{"formula": "monoclinic NaAl₂S₃I", "sg": "Cm", "case": "(001) in-plane biaxial strain of -1.5%", "xc": "GGA-PBEsol", "volume [Å³/atom]": 25.6}
{"formula": "hexagonal Ti₂Al", "sg": "P6₃/mmc", "xc": "rMS-RPBEl", "volume [Å³/atom]": 16.7}
{"formula": "orthorhombic BaSnO₃", "sg": "Cmcm", "measured": "BaSnO3 (Pm-3m): volume 13.87 Å³/atom (diffraction)", "xc": "LDA", "volume [Å³/atom]": 14.0}
{"formula": "tetragonal Pt₂CoAl", "sg": "P4/mmm", "xc": "r2SCAN+rVV10", "volume [Å³/atom]": 13.7}
{"formula": "tetragonal Rh₂PdAuNi₄Ge₄", "sg": "I4mm", "xc": "HSE", "volume [Å³/atom]": 13.3}
{"formula": "tetragonal LiGaTe₂", "sg": "I4/mcm", "xc": "HSE", "volume [Å³/atom]": 26.7}
{"formula": "rhombohedral Cd₃Zn₂Se₂Te₃", "sg": "R3m", "case": "(0001) in-plane biaxial strain of -0.75%", "xc": "r2SCAN+D3(BJ)", "volume [Å³/atom]": 29.1}
{"formula": "tetragonal Ca₂TiPtO₆", "sg": "I4/m", "xc": "r²SCAN", "volume [Å³/atom]": 11.4}
{"formula": "rhombohedral Sc₂C", "sg": "R3̄m", "xc": "BEEF-vdW", "volume [Å³/atom]": 17.7}
{"formula": "cubic Li₃Ga", "sg": "Fm3̄m", "case": "at 3 GPa", "xc": "LDA", "volume [Å³/atom]": 13.5}
{"formula": "trigonal HfZrTiS₆", "sg": "P3m1", "xc": "r2SCAN+D3(BJ)", "volume [Å³/atom]": 21.4}
{"formula": "cubic ScMn₅", "sg": "F4̄3m", "xc": "GGA-PBEsol", "remark": "not the ground state", "volume [Å³/atom]": 12.3}
{"formula": "Ta3C2Si", "sg": "P63/mmc", "xc": "r²SCAN", "volume [Å³/atom]": 12.8}
{"formula": "cubic BaTiO₃", "sg": "Pm3̄m", "measured": "volume 13.61 Å³/atom (diffraction)", "xc": "AM05", "volume [Å³/atom]": 12.6}
{"formula": "GdSnN", "sg": "P4/nmm", "case": "at 2 GPa", "xc": "HSE", "volume [Å³/atom]": 21.9}
{"formula": "C15 LaCo₂", "sg": "Fd3̄m", "xc": "rVV10", "volume [Å³/atom]": 16.7}